Calculated properties

A N atom occupying an O lattice site in Zr<sub>3</sub>O in R-3c (on 1 of 8 sublattice sites) was studied in DFT (PBE), where its cell length a equals 5.659 Å, its cell length c equals 15.65 Å, its mean dopant–neighbour distance over the 6 closest atoms equals 2.250 Å and its volumetric strain based on volume per atom equals 0.116 %.
orthorhombic Mo<sub>2</sub>C(0 1 0) surface (9.1 Å thick film) was studied in revPBE, where its density of states within about 0.2 eV of the Fermi energy equals 0.703 states/eV per atom.
Within optB88-vdW, a two-dimensional structure of InSe in R3m (1 monolayer) is found to have a theoretical direct gap E<sub>g</sub>,dir of 1.473 eV. In the lab, bulk InSe (rhombohedral, R3m) shows a smallest direct gap of 1.35 eV.
Within MACE-MPA-0 (machine-learned potential), ScTaO<sub>4</sub> in P2<sub>1</sub> is found to have a Voigt–Reuss–Hill shear modulus of 93.44 GPa, a VRH Young's modulus of 243.1 GPa, a maximum phonon frequency at Γ (simulation cell) of 792.4 cm^-1, a ν<sub>VRH</sub> of 0.301, an isotropic aggregate V<sub>P</sub> of 6.766 km s⁻¹ and a transverse acoustic velocity v<sub>T</sub> in polycrystalline form of 3.611 km s⁻¹.
Ge substituting for Si in Ta2Si in Ibam (under -1% of biaxial strain in the (100) plane, 1 in 8) was studied in DFT (LDA), where its ΔE<sub>sub</sub> equals 0.80 eV.
TlSbPBr in R3m was studied in PET-OMat-S (machine-learned potential), where its atomic volume equals 29.9 A^3/atom.
Within DFT (PBE), PbSiGe<sub>2</sub>(11-20) surface in R3m (4.2 Å thick film) is found to have an electron affinity (EA) of 4.31 eV.
Within DFT (PBE), SnGe<sub>2</sub>SeTe<sub>2</sub>(11-20) surface in P3m1 (6.3 Å thick film) is found to have an electron affinity (EA) of 4.24 eV.
In<sub>4</sub>AlP<sub>2</sub>As<sub>3</sub>(1 0 0) surface in I-4m2 (6.3 Å thick film) was studied in r²SCAN+D3(BJ), where its electron affinity (EA) equals 4.64 eV.
Within DFT (r2SCAN), antifluorite Na<sub>2</sub>S(1 1 1) surface in Fm-3m (11.3 Å thick film) is found to have an ionization potential of 4.18 eV.
Within HSE06@PBE, a two-dimensional structure of GeP in C2/m (2 ML) is found to have an ionization potential of 5.12 eV.
Sn2GeSi in P3m1 was studied in LAK, where its density of states within about 0.4 eV of the Fermi energy equals 0.084 states/eV per atom.
Within PET-OMat-S (machine-learned potential), the (11-20) surface of delafossite AgInO2 in R-3m (9.9 Å film) is found to have a γ<sub>surf</sub> of 0.80 J/m².
As substituting for Te in Ti2CTe2 in I4/mmm (1 in 10) was studied in r²SCAN+rVV10, where its ΔE<sub>sub</sub> equals 0.46 eV.
Within DFT (PBEsol), CsLiS in P6<sub>3</sub>/mmc is found to have an E<sub>f</sub> of -1.16 eV per atom.
The neutral W vacancy in WZrS<sub>3</sub>Se in P3m1 (24 atoms per supercell) was studied in DFT (PBE), where its density of states within about 0.4 eV of the Fermi energy equals 0.463 states/eV per atom.
Within BLYP, a two-dimensional structure of HfZrSeS<sub>3</sub> (remark: doubtful: it includes the strain energy of another functional's geometry) is found to have a mixing enthalpy ΔH<sub>mix</sub> with respect to HfZrSe<sub>4</sub> and HfZrS<sub>4</sub> in the same 2D structure of 1.824 meV atom⁻¹.
Within DFT (r2SCAN), W<sub>3</sub>SiGe<sub>5</sub>(0 1 0) surface in Fmm2 (14.1 Å thick film) is found to have a density of states within about 0.2 eV of the Fermi energy of 0.544 states/eV per atom.
Zr substituting for In in In2GaAlO6 in P-6m2 (1 in 6) was studied in DFT (r2SCAN), where its ΔE<sub>sub</sub> equals -3.39 eV.
Within HSE06@PBE, a (11-20) surface slab of MgCdS<sub>2</sub> (film thickness ~8 Å, {110}-oriented with respect to the parent cubic axes) is found to have a theoretical band gap of 3.40 eV.
Within DFT (LDA), Cu in Fm-3m is found to have an atomic volume of 10.9 A^3/atom. Experiment gives it a volume of 11.81 Å³/atom (diffraction).
Within rev-vdW-DF2, the neutral Te vacancy (next to 3 Mo) in TaMoTe<sub>4</sub> in P-6m2 (24 atoms per supercell) is found to have a density of states within about 0.4 eV of the Fermi energy of 0.589 states/eV per atom.
Within DFT (PBE), Y<sub>2</sub>ScInN<sub>4</sub>(0 1 0) surface in Cm (8.4 Å thick film) is found to have an ionization potential of 3.43 eV.
Ti<sub>5</sub>NbN<sub>6</sub>(1 0 0) surface in C2/m (13.5 Å thick film) was studied in optB88-vdW, where its density of states within about 0.2 eV of the Fermi energy equals 0.401 states/eV per atom.